Calculated properties

ordered Mg₀.₂₅Zn₀.₇₅S(100) surface [P4̄3m]; r²SCAN+rVV10; surface energy 0.89 J/m²
half-Heusler TiPtGe [F-43m], (100) surface, slab: large; the study of adsorption in HSE06+D4 (starting from r²SCAN+rVV10's structures); adsorption energy of CO by HSE06+D4 -2.15 eV
griceite (LiF); DFT-r2SCAN; calculated band gap 10.33 eV [measured: band gap 14.2 eV (single crystal, direct)]
3C-SiC [F-43m]; DFT-HSE06; bulk modulus in HSE06 233 GPa; shear modulus in HSE06 202 GPa; Young's modulus in HSE06 470 GPa [measured: bulk modulus 220 GPa (β), shear modulus 191 GPa (β), Young's modulus 390 GPa (β, zincblende, approximate)]
BiBO₃ [P2₁3]; DFT-r2SCAN; volume 13.6 Å³ per atom [measured: BiBO3 (P21/c): volume 13.07 Å³/atom (diffraction)]
Mg₂Hf₃Se₈ (magnesium hafnium selenide) [P2₁3]; r²SCAN+rVV10; calculated band gap 1.43 eV
SnP₂O₆F₂ [P3̄]; DFT-r2SCAN; shear modulus 20 GPa; Young's modulus 44 GPa
stannite Cu₂CdGeSe₄; HSE06 with spin-orbit coupling; excess of the least direct gap over the band gap by HSE06 with spin-orbit coupling 0.00 eV; narrowing of HSE06's band gap by spin-orbit coupling 0.07 eV
Ca₄SiTe₂ [Cc], neutral missing Te atom, Te-rich; DFT-r2SCAN; defect formation energy 4.27 eV
Bi4Sb2Te3 [P-3m1]; r²SCAN+D4; bulk modulus 33 GPa
SrFeO4 [P21/c]; DFT-r2SCAN; bulk modulus 62 GPa
LiInO2 [I41/amd]; r²SCAN+rVV10; bulk modulus 113 GPa
beta-YF₃; DFT-r2SCAN; shear modulus 56 GPa; Young's modulus 145 GPa
Cd₃SiO₅(001) surface [P4/nmm]; DFT-r2SCAN; surface energy 1.18 J/m²
KGaAs₂O₇ [P1̄]; DFT-r2SCAN; shear modulus 38 GPa; Young's modulus 92 GPa
Dy₅Zr₃Ir₂Al₂ intermetallic [F4̄3m]; DFT-r2SCAN; bulk modulus 85 GPa